Ba2AgAuO4 (C2/m, no. 12) | vdW-DF | cell volume per atom: 19.3 Å^3/atom
Ta2TiW3 (Cmmm, no. 65) | PBEsol | isotropic aggregate V_P: 4.564 km/s | S-wave velocity of the polycrystalline material: 2.131 km/s | Debye temperature derived from elastic moduli: 282.2 K
Sc2Pd3Pt (R-3m, no. 166) | SevenNet-l3i5 (machine-learned potential) | Voigt–Reuss–Hill shear modulus: 36.94 GPa | E_VRH: 102.6 GPa | elastic stiffness constant C11: 214.9 GPa | elastic stiffness constant C12: 140.0 GPa | elastic stiffness constant C13: 115.4 GPa | elastic stiffness constant C33: 220.4 GPa
Y6In3PN2 (C2/m, no. 12) | r2SCAN+SOC | cell volume per atom: 22.8 Å^3/atom
PdNiGa (P4/nmm, no. 129) | LDA | ΔH_f: -0.49 eV per atom
Mg5Se2Te3 (I-4m2), +1.6% uniaxial strain along [001] | SevenNet-0 (machine-learned potential) | energy difference ΔE with respect to the unstrained lattice: 0.683 meV/atom | σ (uniaxial, tension positive): 0.448 GPa
ScHf4Cu (P4/mmm, no. 123) | PBEsol (remark: without LO-TO splitting) | top zone-centre optical mode: 150 cm⁻¹
Ru3Co2Al5 (P4/mmm, no. 123) | r2SCAN | room-temperature resistivity: 10.5 μΩ·cm
Ta2Co (I4/mcm, no. 140), +2% (110) biaxial strain | r2SCAN | strain perpendicular to the (110) plane: -2.288 %
Ti2Mo2N3 (I4/mmm) | HSEsol | cell volume per atom: 10.3 Å^3/atom
copper(II) sulfide (P63mc, no. 186) | PBEsol (remark: without LO-TO splitting) | top zone-centre optical mode: 333 cm⁻¹; vs expt.: CuS (hexagonal covellite, P63/mmc): highest zone-centre phonon 471 cm⁻¹ (film, Raman spectroscopy)
potassium lanthanum sulfide (R-3m, no. 166) | r2SCAN | maximum zone-centre phonon frequency ω_max of the modelled cell: 247.8 cm⁻¹
AgTlTe (Pnma) | r2SCAN (remark: without LO-TO splitting) | top zone-centre optical mode: 128 cm⁻¹
calcite-type ScBO3 (R-3c) | PET-OMAD-S (machine-learned potential) | cell volume per atom: 9.9 Å^3/atom; vs expt.: volume 9.93 Å³/atom (diffraction)
TiPtNiZn (I-4m2, no. 119) | r2SCAN (remark: doubtful) | room-temperature resistivity: 47.5 μΩ·cm
SrHOI (P63mc, no. 186) | PBEsol | ΔH_f: -1.96 eV per atom
RuPtCuAl3 (I4/mmm) | HSE06 (remark: doubtful: the cell and its end members may not have kept one structure) | mixing energy relative to Ru2CuAl3 and Pt2CuAl3 in the P4/mmm structure: -36.94 meV/atom
PNO (P32, no. 145) | r2SCAN | cell volume per atom: 11.2 Å^3/atom
La3AuGa2 (P4/mmm) | r2SCAN | cell volume per atom: 26.9 Å^3/atom
HgBe4Se4Te (Imm2, no. 44) | PET-OMAD-S (machine-learned potential) | softest optical mode frequency at q = 0 (negative if unstable): 32.63 cm⁻¹
W2Al2S5O3 (Imm2, no. 44) | r2SCAN (remark: doubtful: the cell and its end members may not have kept one structure) | mixing energy relative to WAlO4 and WAlS4 in the Cmmm structure: 74.33 meV/atom
SrPtGe3 (I4mm, no. 107) | PET-OMat-S (machine-learned potential) (remark: without LO-TO splitting) | top zone-centre optical mode: 218 cm⁻¹
CaLa (P4/nmm, no. 129) | PBEsol | length of lattice vector a: 3.716 Å | lattice constant c: 10.82 Å | calculated density: 3.977 g/cm^3 | average nearest-neighbour interatomic distance: 3.629 Å
RbNa2CuS2 (I4/mmm, no. 139) | r2SCAN | cell volume per atom: 27.0 Å^3/atom